{"compound": "lithium tetrachlorogallate (LiGaCl4)", "space_group": "P2_1/c", "method": "DD-r2SCANH with spin-orbit coupling", "calculated energy gap [eV]": 8.15}
{"compound": "K2ZnGeO4", "space_group": "I-4", "method": "r2SCAN", "magnetic moment per atom [Bohr magnetons per atom]": 0.00}
{"compound": "rubidium hydroxide (RbOH)", "space_group": "Pnma", "method": "HSE06", "calculated minimum direct band gap [eV]": 5.32}
{"compound": "F7LaNi", "space_group": "P2_1", "method": "r2SCAN+U", "V/N [A^3/atom]": 14.1}
{"compound": "Li2SnF6", "space_group": "P42/mnm", "method": "r2SCAN", "magnetic moment per atom [Bohr magnetons per atom]": 0.00}
{"compound": "LiLaSb", "space_group": "I4/mmm", "method": "r2SCAN", "V/N [A^3/atom]": 28.0}
{"compound": "AlN, doped with 10^15 cm⁻³ Mg, grown at 800 °C with anion share 1 and 10^0 bar of hydrogen, annealed at 800 °C", "method": "VASP (PBEsol)", "remark": "hydrogen from H2 or its compound with the anion, whichever gives it the lower chemical potential", "acceptor level above the valence band maximum [eV]": 0.253}
{"compound": "HgS2O7", "space_group": "P21/c", "system": "(010) surface", "method": "r2SCAN+rVV10", "semilocal ionization energy [eV]": 8.87, "semilocal electron affinity χ = E_vac − E_C [eV]": 5.62}
{"compound": "N2ScTi", "space_group": "I4_1/amd", "method": "r2SCAN", "V/N [A^3/atom]": 10.3}
{"compound": "Pt2Rb(111) slab", "space_group": "Fd-3m", "method": "PBE", "surface energy γ [J/m2]": 0.48}
{"compound": "CaI3Tl", "space_group": "Cmcm", "method": "PBEsol, at the ground state's structure", "estimated depth of the Ce³⁺ 5d level below the conduction band edge [eV]": 1.29}
{"compound": "Cd3Cl8Mg", "space_group": "R-3m", "method": "a hybrid's calculation of manganese's light (HSE06 ΔSCF on r2SCAN+U's structure, scaled to measurement)", "luminescence energy of divalent manganese [eV]": 1.89}
{"compound": "Ac2CuSi2", "space_group": "Cmcm", "method": "r2SCAN", "V/N [A^3/atom]": 25.4}
{"compound": "GePtZr(110) slab", "space_group": "F-43m", "method": "r2SCAN+rVV10", "semilocal ionization energy [eV]": 4.52, "semilocal electron affinity χ = E_vac − E_C [eV]": 3.16}
{"compound": "lanthanum sulfide bromide (LaSBr)", "space_group": "P2_1/c", "method": "r2SCAN+D4", "enthalpy of formation [eV/atom]": -2.46}
{"compound": "AlGeLiO4", "space_group": "Imma", "method": "TASK", "calculated TASK band gap indirectness (E_dir − E_g) [eV]": 0.03}
{"compound": "MgTe4Y2", "space_group": "Fd-3m", "method": "r2SCAN", "magnetic moment per atom [Bohr magnetons per atom]": 0.00}
{"compound": "thorium nitride fluoride (ThNF)", "space_group": "R-3m", "method": "r2SCAN", "magnetic moment per atom [Bohr magnetons per atom]": 0.00}
{"compound": "niobium-doped WS2 with a dopant concentration of 10^20.7 cm⁻³, annealed at 425 °C after growth at 1100 °C, an anion share of 0.7 and a hydrogen partial pressure of 10^−3.5 bar", "method": "VASP (PBEsol)", "remark": "hydrogen from H2 or its compound with the anion, whichever gives it the lower chemical potential", "log10 of the hole concentration in cm⁻³": 20.70, "acceptor level above the valence band maximum [eV]": 0.110, "log₁₀ of the solubility C_sol in cm⁻³": 20.87, "supersaturation Δμ [eV]": -0.139}
{"compound": "YNiSb", "space_group": "F-43m", "method": "r2SCAN+rVV10", "enthalpy of formation [eV/atom]": -1.00}
{"compound": "BaCa2Ti2H14", "space_group": "I4/mmm", "method": "r2SCAN", "V/N [A^3/atom]": 9.7}
{"compound": "monoclinic lithium indium chloride", "system": "interstitial hydrogen atom", "method": "the study of a defect in HSE06 (on r2SCAN+rVV10's structures)", "donor level below the CBM (HSE06) [eV]": 0.87, "HSE06 defect acceptor level above the VBM [eV]": 4.04, "deepest defect level from the nearest band edge (HSE06) [eV]": 0.87}
{"compound": "BiLi2Pd", "space_group": "F-43m", "method": "r2SCAN+rVV10", "density ρ [g/cc]": 8.01, "E_compound − E_competing phases [meV atom⁻¹]": -14, "atomization energy per atom [eV/atom]": 3.09, "D(E_F) [per eV per atom]": 0.31}
{"compound": "BeSiSr", "space_group": "P6_3/mmc", "method": "PBE", "V/N [A^3/atom]": 21.5}
{"compound": "B2Rh3Y(11-21) slab", "space_group": "P6/mmm", "method": "r2SCAN+rVV10", "surface energy γ [J/m2]": 2.23}
{"compound": "Bi2Ca3O12Pb2", "space_group": "P-31c", "method": "r2SCAN+rVV10", "V/N [A^3/atom]": 14.3}
{"compound": "Ba2O6Sr", "space_group": "Immm", "method": "r2SCAN+rVV10", "density ρ [g/cc]": 5.47, "E_compound − E_competing phases [meV atom⁻¹]": 10, "atomization energy per atom [eV/atom]": 4.77}
{"compound": "GaP:Mg (N_Mg = 1.2×10¹⁵ cm⁻³, ε = +0.52%)", "method": "VASP (PBEsol)", "binding energy [meV]": 43.5, "root-mean-square radius √⟨r²⟩ [nm]": 2.58}
{"compound": "La2TeI2", "space_group": "R-3m", "method": "rev-vdW-DF2", "V/N [A^3/atom]": 38.2}
{"compound": "AsBeNTh", "space_group": "P4/nmm", "method": "HSE06+D3", "calculated minimum direct band gap [eV]": 1.15, "density ρ [g/cc]": 8.35}
{"compound": "samarium vanadate (SmVO4)", "space_group": "I4_1/a", "system": "(123)-oriented surface", "method": "r2SCAN", "surface energy γ [J/m2]": 1.08}
{"compound": "Mo3NbP4Sr2(001) slab", "space_group": "P4_2/mcm", "method": "PBE", "surface energy γ [J/m2]": 0.61}